We ran r2SCAN+SOC on HgBiAs(112̄0) (P3m1, no. 156) (8.2 Å thin film) (remark: doubtful: it includes the strain energy of another functional's geometry) and found that its surface energy is 0.22 J/m2.
When TaV3Ir2Co4 (Amm2) is calculated with PET-OMat-S (machine-learned potential), the volume is 12.8 Å³/atom.
When Au₂In (I4/mcm, no. 140) is calculated with GAM (remark: doubtful: it includes the strain energy of another functional's geometry), the formation energy is 0.06 eV/atom.
When a nanosheet of MnRuSe₂ (P4̄m2, no. 115) (4-layer) is calculated with rVV10, the cleavage energy is 0.50 J/m2.
We ran SevenNet-l3i5+D3(BJ) (machine-learned potential) on MgSi₂O₅(001) (Cmcm, no. 63) (4.8 Å thin film) and found that its surface energy is 1.10 J/m2.
When bulk Cd0.2Hg0.8Te (alloy, F-43m) is measured, the band gap is 0.15 eV (295 K, standard empirical value). When ordered Cd₀.₂Hg₀.₈Te(100) (Imm2, no. 44) (9.2 Å thin film) is calculated with HSE06 hybrid DFT, the calculated band gap is 1.43 eV.
When a Nᵢ⁰ center in Ti₂In₂N (R3̄m, no. 166) (35-atom supercell, referenced to the pure elements) is calculated with MACE-MPA-0 (machine-learned potential), the formation energy is 0.11 eV.
We ran HSE06 hybrid DFT on the (110) surface of Hf2ZrNi (P4/mmm) (11.2 Å film) and found that its calculated band gap is 0.00 eV.
When a Cl_{S} center (site 4 of 7) in Hf₃TaS₇Se (P3m1, no. 156) (1/28 substitution) is calculated with r2SCAN meta-GGA (remark: doubtful: the average over energy may be far from the value at the Fermi level itself, and can even change the other way), the density of states within about 0.4 eV of the Fermi level is 0.149 states/eV per atom.
We ran vdW-DF-C09 on a Li_{Zn} center in SrMg₂Zn₂Ge₂ (R3̄m, no. 166) (1/8 substitution) (remark: doubtful) and found that its density of states within about 0.4 eV of the Fermi level is 0.237 states/eV per atom.
We ran HSE06 hybrid DFT on Sr₂NiH₅(100) (I4mm, no. 107) (7.8 Å thin film) and found that its calculated band gap is 0.00 eV.
When an In_{Zn} center in SrZnOTe (P2₁, no. 4) (1/8 substitution) is calculated with r2SCAN meta-GGA, the substitution energy is 1.26 eV.